DFT results

formula; symmetry; case; theory; remark; result; measured
TbNbO4 (terbium niobium oxide); C2/c; -; DFT-HSE06; 4f levels left out; calculated band gap 5.24 eV; -
GeTe; P63mc; -; r2SCAN+rVV10; -; "density 5.86 g/cm³; energy above competing phases -39 meV/atom; cohesive energy 3.35 eV/atom; states at Fermi level 0.04 per eV per atom"; "GeTe (R3m): cohesive energy = 589 kJ/mol (heats of formation); GeTe (rhombohedral, low-temperature, R3m): density = 6.29 g/cm³ (x-ray density)"
CsCu2VTe4 (cesium copper vanadium telluride); C2; temperature: 600, bands: hse06, carriers: holes, doping: 19; AMSET without the carriers' screening of phonons (r2SCAN's bands fitted to HSE06's, with spin-orbit coupling); -; "mobility of holes at 600 K by AMSET 12 cm²/(V s); mobility of holes at 600 K by AMSET along the second-best axis 13 cm²/(V s); share of polar phonons in the pure crystal's scattering of holes at 600 K 98 %; rate at which polar phonons scatter holes in the pure crystal at 600 K 142.4 per ps; mobility with 10¹⁹ holes per cm³ at 600 K by AMSET 10 cm²/(V s); conductivity with 10¹⁹ holes per cm³ at 600 K by AMSET 16 S/cm"; -
Mg7N6Si; Ibam; -; ensemble Monte Carlo (on r2SCAN's valleys corrected by HSE06); -; "fall of the electrons' velocity between the field of its maximum and twice that field at 600 K 29 %; maximum drift velocity of electrons at 600 K 2.06 10⁷ cm/s; field at which electrons reach 90% of their maximum velocity at 600 K 300 kV/cm; electron mobility along the field by Monte Carlo at 600 K 98 cm²/(V s); field at the electrons' peak velocity at 600 K 420 kV/cm; mean energy of electrons at 100 kV/cm and 600 K 0.097 eV"; -
ZnTiWO6 (zinc titanium tungsten oxide); P21; -; DFT-r2SCAN; -; volume 12.2 Å³/atom; -
LuAuSn; F-43m; -; DFT-r2SCAN; -; volume 24.0 Å³/atom; volume = 23.58 Å³/atom (diffraction)
Cs2STe2; P21; -; DD-RSH-CAM with spin-orbit coupling; -; calculated band gap 1.96 eV; -
C33Si31; P3m1; -; a fit to the RPA's screening (on r2SCAN's bands); -; inverse range of the screening 1.42 Å⁻¹; -
Sn3Ta2O6 (tin tantalum oxide); P63/mcm; -; r2SCAN+rVV10; -; volume 16.6 Å³/atom; -
Ta4Nb2C5 (tantalum niobium carbide); C2/m; -; r2SCAN, from the Fermi surface; -; mean plasma frequency 3.82 eV; -
MgO8Sb2Ti; Immm; (100) facet; DFT-r2SCAN; -; surface energy 0.65 J/m2; -
Ca2MgN2; P21/c; -; DFT-HSE06; -; calculated least direct gap 2.42 eV; -
GaPSe4; P-42c; -; r2SCAN+rVV10; -; "density 4.18 g/cm³; energy above competing phases 11 meV/atom; cohesive energy 3.22 eV/atom"; -
Ho6WO12 (holmium tungsten oxide); R-3; (0001) facet; DFT-r2SCAN; -; surface energy 0.94 J/m2; -
Co-Pt compound Co2Pt; Immm; -; DFT-r2SCAN; -; "density 13.84 g/cm³; energy above competing phases 72 meV/atom; cohesive energy 5.10 eV/atom; states at Fermi level 0.98 per eV per atom"; -
BaKO6WY; P42/mmc; (110) facet; r2SCAN+rVV10; -; surface energy 1.24 J/m2; -
Ba6CoIn2O18Ta3; R-3m; -; r2SCAN+rVV10; -; volume 14.2 Å³/atom; -
Pt-Cu compound Pt7Cu; Fm-3m; -; DFT-r2SCAN; -; volume 14.9 Å³/atom; volume = 14.77 Å³/atom (diffraction)
ordered Ta0.5Nb0.5Re; Fm-3m; -; r2SCAN, from the optical spectrum; -; plasma energy of the free electrons 5.02 eV; -
As2BiSb; R3m; -; r2SCAN+rVV10; -; volume 26.9 Å³/atom; -
AlF4NO; Pbcm; -; r2SCAN+rVV10; -; volume 11.1 Å³/atom; -
ThMo6S8 (thorium molybdenum sulfide); R-3; -; DFT-r2SCAN; -; bulk modulus 107 GPa; -
As4S3; R3m; -; DD-r2SCANH with spin-orbit coupling; -; excess of the least direct gap over the band gap by DD-r2SCANH 0.45 eV; -
CdIn2Cl6 (cadmium indium chloride); P312; -; DFT-HSE06; -; calculated band gap 3.13 eV; -
BiFeO6SrTi; R3; -; r2SCAN+U; -; "shear modulus 66 GPa; Young's modulus 167 GPa"; -
CsKMgCl4 (cesium potassium magnesium chloride); Pnma; -; DFT-r2SCAN; -; electronic permittivity by r2SCAN 2.08; -
NaHg2InTe4 (sodium mercury indium telluride); I-4; temperature: 300; Boltzmann equation in PET-MAD, on a structure that the potential relaxed and DFT didn't; -; "share of the lattice thermal conductivity that is tunnelling between modes at 300 K by the Boltzmann equation in a learned potential 16.09 %; share of the heat-carrying phonons' scattering that is by four-phonon collisions at 300 K by the Boltzmann equation in a learned potential 31.1 %; free path beyond which half of the heat is carried at 300 K by the Boltzmann equation in a learned potential 21.1 nm; lattice thermal conductivity along a at 300 K by the Boltzmann equation in a learned potential 0.47 W/(m K); lattice thermal conductivity along b at 300 K by the Boltzmann equation in a learned potential 0.47 W/(m K); lattice thermal conductivity along c at 300 K by the Boltzmann equation in a learned potential 0.42 W/(m K)"; -
DyMgB4; Cmmm; (201) surface; DFT-r2SCAN; -; surface energy 2.10 J/m2; -
Be10N2O7; R3m; temperature: 300, grain: 20; Boltzmann equation in PBEsol; -; "mean lattice thermal conductivity at 300 K by the Boltzmann equation in PBEsol 107.54 W/(m K); lattice thermal conductivity in its worst direction at 300 K by the Boltzmann equation in PBEsol 57.14 W/(m K); ratio of the best direction's lattice thermal conductivity to the worst's at 300 K by the Boltzmann equation in PBEsol 2.32; mean width of the phonons, as a share of their frequency, at 300 K by the Boltzmann equation in PBEsol 0.38 %; share of the lattice thermal conductivity that is tunnelling between modes at 300 K by the Boltzmann equation in PBEsol 0.54 %; mean lattice thermal conductivity in grains of 20 nm at 300 K by the Boltzmann equation in PBEsol 28.52 W/(m K)"; -
BaC2O5; Pna21; -; DFT-HSE06; -; net magnetic moment 0.00 μB/atom; -
monoclinic CoGe; -; -; DFT-r2SCAN; -; formation energy -0.05 eV/atom; -
Cs5F10Nb3O10Ta2; Pc; -; an optimally tuned hybrid with r2SCAN's spin-orbit coupling; -; calculated band gap 4.91 eV; -